1. Cu-Ir compound CuIr₇ (space group Fm3̄m, No. 225), -2% biaxial strain parallel to (001): CHGNet 0.3.0 (machine-learned potential) E(ε) − E(0) 12.49 meV/atom, mean in-plane stress σ∥ (positive = tensile) -7.042 GPa
2. C6H4F4Br2N2 (space group P-1), on the lattice of C6H4F4I2N2: rVV10 calculated VBM–CBM gap 3.20 eV
3. Au2AgPd2Zn2 (space group C2/m): PET-OMat-S (machine-learned potential) volume per atom 16.1 Å3/atom
4. SiSn (space group P3m1): PBEsol (remark: doubtful: the gap is so narrow that the bands may be crossed or inverted) calculated minimum vertical band gap 0.072 eV
5. AlGaIn₂P₃Sb (space group Pm, No. 6), +1.6% biaxial strain parallel to (001): TASK calculated minimum vertical band gap 1.357 eV
6. Ti-Cu-Ag compound TiCuAg (space group P6/mmm, No. 191): EAM (force field) modulus of rigidity (Hill average) 19.96 GPa, modulus of elasticity (Hill average) 56.54 GPa, elastic stiffness constant C11 163.9 GPa, elastic stiffness constant C12 95.51 GPa, elastic stiffness constant C13 69.43 GPa, elastic stiffness constant C33 221.9 GPa
7. Cr-Pd-Ag compound CrPd₂Ag₆ (space group C2/m, No. 12): MACE-MPA-0 (machine-learned potential) E_f 0.03 eV atom⁻¹
8. O₉Si₄Sr (space group C2, No. 5): PBEsol K0 149 GPa
9. paramelaconite (Cu₄O₃), -2.4% biaxial strain parallel to (110), zero out-of-plane strain: r2SCAN largest atomic spin magnetic moment 0.628 Bohr magnetons, E(ε) − E(0) 15.20 meV/atom, mean in-plane stress σ∥ (positive = tensile) -9.033 GPa; vs measured: Cu4O3 (I41/amd): ordered moment = 0.46 μB (for Cu, on Cu²⁺, the only magnetic site, by neutron diffraction, on a natural single crystal)
10. Ag₁₂Sn₂BiP (silver tin bismuth phosphide) (space group I4/mmm, No. 139): r2SCAN mass per unit volume 9.803 g/cm^3, average distance from each atom to its closest neighbor 2.926 Å, lattice parameter a 6.055 Å, unit cell dimension c 16.37 Å, average distance from the P site to its 12 nearest neighbors 2.939 Å
11. La₂V₂C₃ (lanthanum vanadium carbide) (space group C2/m, No. 12): PBEsol E_f -0.33 eV atom⁻¹
12. Ag2CdGeSSe3 (space group Aem2): r2SCAN E_f -0.38 eV atom⁻¹
13. K₂Li₂HfS₄ (potassium lithium hafnium sulfide) (space group C2/m, No. 12), under +3.38% shear between [010] and [001]: HSE06 calculated minimum vertical band gap 2.464 eV, E(ε) − E(0) 1.087 meV/atom, shear stress τ 0.477 GPa
14. Ca₂F₂Te (space group P3̄m1, No. 164), -0.5% biaxial strain parallel to (112̄0): vdW-DF2 volume per atom 22.1 Å3/atom
15. Ta-Zr-Fe compound Ta₃Zr₂Fe₂ (space group C2/m, No. 12), +2.4% biaxial strain parallel to (001), zero out-of-plane strain: vdW-DF2 density of states within about 0.2 eV of the Fermi energy 1.013 states/eV per atom
16. Ti₂Nb₂B₃ (titanium niobium boride) (space group R3̄m, No. 166), in the unit cell of Ti₂Nb₂C₃: r2SCAN average distance from each atom to its closest neighbor 2.194 Å, average distance from the B site to its 6 nearest neighbors 2.199 Å